compound & space group & case & experiment & functional & remark & cell volume per atom [Å³ per atom] \\
\hline
InBiO2 & P63/mmc & - & - & PBE & - & 19.7 \\
BiSbSTe2 & R3m & - & - & PBEsol+D3(BJ) & - & 27.7 \\
NaCl-type tin antimonide & - & +2.4% biaxial strain in the (001) plane & unstrained SnSb (Fm-3m): volume = 28.79 Å³/atom (diffraction) & PBEsol & - & 29.4 \\
CdHgSeTe & R3m & +0.5% uniaxial strain along [0001] & - & PBEsol & - & 31.6 \\
PbSn & I-4m2 & at 4 GPa & - & PBE & - & 28.6 \\
CaVCo3B & P6/mmm & - & - & PBE & - & 12.7 \\
Al4S2SeTe & P3m1 & - & - & PBE+D3(BJ) & doubtful & 24.3 \\
CoCu & P-6m2 & +1.5% biaxial strain in the (10-10) plane & - & MACE-MPA-0 (machine-learned potential) & - & 11.6 \\